With DFT (r2SCAN), we obtain for orthorhombic AgAlS2 (silver aluminum sulfide) in #33 (at a pressure of 4 GPa) a calculated VBM–CBM gap of 2.83 eV. In experiments on AgAlS2 (chalcopyrite, I-42d) at ambient pressure, the band gap is 3.13 eV.

With rSCAN, we obtain for SnHfO3 in R3m (started as R3c) a V/N of 14.3 Å3/atom.

With N12, we obtain for cubic SiN2 in #205 (+2% [111] uniaxial strain) a V/N of 7.2 Å3/atom.

With DFT-PBEsol, we obtain for trigonal TiSi2C3 in #156 (remark: doubtful) a static k value of 17.9.

With DFT-PBEsol, we obtain for cubic Mg-Hf-Cu-Zn compound MgHfCuZn in #216 an incompressibility of 106 GPa.

With DFT (r2SCAN), we obtain for orthorhombic GeSi3C3Sn in #38 (remark: without LO-TO splitting) a highest phonon wavenumber at q = 0 (without LO–TO splitting) of 761 cm^-1.

Calculations on monoclinic MgCd2SeTe2 in #8 (at a pressure of 8 GPa) with PET-MAD-S 1.6 (machine-learned potential) yield a V/N of 28.0 Å3/atom.

With rVV10, we obtain for alpha-AuO2F6 (at a pressure of 1 GPa) a V/N of 12.7 Å3/atom. When AuO2F6 (P-1) at ambient pressure is measured, the volume is 13.06 Å³/atom (diffraction).

With DFT-PBEsol, we obtain for Lu3AgO6 in P2/m a harmonic mean of the directional hole effective masses of 1.889 m₀.

With MGGAC, we obtain for monoclinic Sn2HfSiO8 in #12 an average electron effective mass of 0.34 m₀.

Calculations on tetragonal RbNaMgSe2 (rubidium sodium magnesium selenide) in #119 with DFT-PBEsol yield an average electron effective mass of 0.22 m₀.

Calculations on SrHfPt2 in Cmmm with OFR2 yield a mean density of states in a window of roughly ±0.4 eV centred on E_F of 0.538 states/eV per atom.

With MVS, we obtain for trigonal In2Ga2NSb3 in #156 (shear strain of +3.6% between the [11-20] and [0001] directions) a mean density of states in a window of roughly ±0.2 eV centred on E_F of 0.107 states/eV per atom.

With hybrid DFT (HSE06), we obtain for LaPtGe3 in I4mm (+3% uniaxial strain along [001], other dimensions held) a min. optical phonon freq. at Γ (imag. as negative) of 73.32 cm^-1.

Calculations on rhombohedral Pb2ScNbO6 (lead scandium niobium oxide) in #148 with DFT (LDA) yield a calculated VBM–CBM gap of 2.45 eV. In experiments on Pb2ScNbO6 (alloy, Pm-3m), the band gap is 3.2 eV (optical absorption edge).

With hybrid DFT (HSE06), we obtain for rhombohedral PbGe2Si2 in #160 (constrained to the SnGe2Si2 lattice) a calculated VBM–CBM gap of 0.00 eV.

With DFT (r2SCAN), we obtain for tetragonal CuInTe2 (copper indium telluride) in #122 (-1.5% (110) biaxial strain) a strain energy E_s of 3.940 meV per atom and a mean in-plane normal stress in the tension-positive convention of -1.400 GPa.

With PET-OMat-S (machine-learned potential), we obtain for cubic ordered Nb3Al0.5Ga0.5 in #200 an E_form of -0.18 eV atom⁻¹.

Calculations on tetragonal ordered CuIn0.5Ga0.5Te2 in #82 with GW (G₀W₀@PBEsol) yield a calculated lowest direct bandgap of 1.442 eV. In the lab, CuIn0.5Ga0.5Te2 (alloy, I-42d) shows a band gap of 1.27 eV (film, optical absorption).

Calculations on MgCdAs4 in F222 (1 + 1 superlattice) with DFT (r2SCAN) yield a ρ_calc of 4.871 g/cc, a mean distance to the closest neighbouring atom of 2.528 angstrom, an a-axis length of 4.657 angstrom, a b lattice parameter of 11.22 angstrom, a length of lattice vector c of 11.38 angstrom and an average distance between Cd and its 4 nearest neighbours of 2.716 angstrom.

Calculations on CuAu-type InMg with DFT-PBEsol yield a ρλ figure of merit for c-axis transport of 8.315 10⁻¹⁶ Ω m².

With DFT (LDA), we obtain for skippenite (Bi2Se2Te) (+1.5% (0001) biaxial strain, out-of-plane dimension fixed) a strain energy E_s of 4.371 meV per atom and a mean in-plane normal stress in the tension-positive convention of 1.619 GPa.

Calculations on tetragonal La-Y-Au-Zn compound LaYAuZn in #99 with hybrid DFT (HSE06) yield an elastic stiffness coefficient c13 of 46.51 GPa, an elastic stiffness coefficient c33 of 93.73 GPa, an elastic stiffness coefficient c44 of 27.62 GPa, a ν_VRH of 0.304, a polycrystalline longitudinal sound velocity of 3.526 km s⁻¹ and a polycrystalline transverse sound velocity of 1.871 km s⁻¹.

Calculations on cubic Hf-Mn-Ru-Rh compound HfMnRuRh in #216 with DFT-PBEsol yield a V/N of 15.0 Å3/atom.

Calculations on tetragonal Zr-Cr-Au compound ZrCrAu8 in #83 with r2SCAN+rVV10 yield a V/N of 17.3 Å3/atom.

Calculations on trigonal Ti-Hf-Au compound TiHfAu in #164 (constrained to the TiNbAu lattice) with DFT-PBEsol (remark: doubtful) yield a phonon-limited basal-plane resistivity at room temperature of 119.0 μΩ-cm, a phonon-limited resistivity along the c axis at room temperature of 82.97 μΩ-cm, an e-ph coupling constant of 0.983 and an electronic MFP λ_e (T = 300 K) of 1.325 nm.

Calculations on rhombohedral AlBN2 in #160 (shear strain of +1.5% between the [1-100] and [0001] directions) with DFT (r2SCAN) yield a mean distance to the closest neighbouring atom of 1.651 angstrom, a shortest N–neighbor distance in the first coordination shell of 1.519 angstrom and a longest N–X distance (X = first-shell neighbor) of 1.875 angstrom.

Calculations on rhombohedral HfGe3Si2N8 in #160 with AK13 yield an average electron effective mass of 0.45 m₀.

Calculations on tetragonal ordered NaCaAs0.5P0.5 in #115 with DFT-PBEsol yield a static k value of 10.4.

Calculations on tetragonal Zr-Li compound Zr5Li in #123 with hybrid DFT (HSE06) (remark: doubtful: it includes the strain energy of another functional's geometry) yield an E_form of 0.13 eV atom⁻¹.

With DFT (r2SCAN), we obtain for hexagonal Ti-Ag-Pt-Ga compound Ti2AgPtGa2 in #187 a ρλ figure of merit for c-axis transport of 4.721 10⁻¹⁶ Ω m².

Calculations on Zr2CN in P63/mmc (on the lattice of Nb2CN) with hybrid DFT (HSE06) yield a calculated VBM–CBM gap of 0.00 eV.